First-principles data

1. Zr5Ga2C3 (R-3m), interstitial B: r²SCAN interstitial boron binding energy 0.33 eV, volume change on inserting one B atom -4.6 Å3, ΔM_tot of the cell on adding one B atom 0.00 μ_B
2. InHg5Dy3 (P6_3/mcm): r²SCAN crystallographic density Dx 12.40 g/cm3, decomposition energy (negative if stable) 4 meV atom⁻¹, N(EF) 0.48 per eV per atom
3. pyrochlore Mn2Y2O7(211) surface: band alignment (HSE06, as a correction to r2SCAN) (remark: a learned potential puts a cut that couldn't be used 0.44 J/m² lower) conduction-band discontinuity ΔEC with respect to InP (HSE06 hybrid functional) 0.23 eV, hole barrier height Φh from InP (HSE06) 1.12 eV, minimum carrier injection barrier from InP at the lowest-energy surface in HSE06 0.23 eV
4. Hf3Ti7Ga3Sb3 (P-62m): r²SCAN crystallographic density Dx 8.17 g/cm3, decomposition energy (negative if stable) 45 meV atom⁻¹, crystal binding energy relative to isolated atoms 4.81 eV per atom, N(EF) 0.52 per eV per atom
5. Sc16Pt15FeO56 (R-3m): r²SCAN ΔHf -2.17 eV per atom
6. NbTa2Te6 (C2/m): r2SCAN+D4 crystallographic density Dx 8.31 g/cm3, decomposition energy (negative if stable) -5 meV atom⁻¹, N(EF) 0.37 per eV per atom
7. Os2YSiC(111) surface (Cmcm): r2SCAN+rVV10 surface energy per unit area 2.42 J/m2
8. Sn3SiO5(101) surface (P2_1): r²SCAN E_vac − E_VBM 5.12 eV
9. PtCs (P6_3/mmc): r2SCAN, harmonic r2SCAN frequency of the lowest optical mode at Γ (negative values denote imaginary frequencies) 14 cm⁻¹, highest Γ-point phonon frequency without LO-TO splitting (r2SCAN) 245 cm⁻¹, r2SCAN frequency of the softest cell-doubling mode (imaginary shown as negative) 10 cm⁻¹, largest imaginary phonon frequency (r2SCAN, given as negative, 0 if none) 0 cm⁻¹, max. phonon freq. (r2SCAN) 245 cm⁻¹, mode-averaged phonon frequency ω_avg from the r2SCAN meta-GGA 69 cm⁻¹
10. D024 Pd3Zr: r²SCAN crystallographic density Dx 10.64 g/cm3, decomposition energy (negative if stable) -140 meV atom⁻¹, crystal binding energy relative to isolated atoms 5.34 eV per atom, N(EF) 0.19 per eV per atom
11. Sn2As2Te5(0001) surface (P-3m1): r2SCAN+rVV10 E_vac − E_VBM 4.96 eV
12. tetragonal double perovskite WCaSr2O6: r²SCAN V/N 13.8 Å³/atom; vs measured: WCaSr2O6 (P21/c): volume = 13.84 Å³/atom (293 K, diffraction)
13. WBa2O5(001) surface (Pnma), atoms: as cut: band alignment in G0W0 (on r2SCAN's bands) G₀W₀ ionisation potential (IP) 4.38 eV, G0W0 electron affinity -0.32 eV
14. Pb7In16TiO40 (Fmm2): HSE computed fundamental gap including spin–orbit effects 1.84 eV
15. ordered In0.5Al0.5P (P-4m2), substitutional Pt impurity at the Al site (Pt_Al): r2SCAN, against HSE06's band edges donor transition level below the conduction band minimum 1.74 eV, acceptor ionization energy 1.01 eV, deepest defect level measured from the nearest band edge 1.01 eV
16. Nb3CuO8 (P2_1/c): r2SCANh computed band gap 1.54 eV; vs measured: band gap = 1.3 eV (300 K)